With DFT (PBE), we obtain for anatase TiO₂ [I4₁/amd, no. 141] (+2.4% isotropic strain within the (001) plane) an electron band mass of 0.60 m_0. Experimentally, unstrained TiO2 (anatase, I41/amd) has an electron mass of 1 m_e (approximate).
Calculations on AgCdVO₄ [Pnma, no. 62] (uniaxial strain ε = -3.6% along [001]) with DFT (PBE) yield a lattice parameter a of 10.16 Å, a unit-cell parameter b of 7.146 Å, a c lattice constant of 5.325 Å, a density of 5.756 g cm⁻³, a mean nearest-neighbour distance of 1.894 Å and a min. O–1NN distance of 1.707 Å. When AgCdVO4 (Pnma) is measured, a = 9.786, b = 6.994, c = 5.439 Å (diffraction, on the paper's own axes).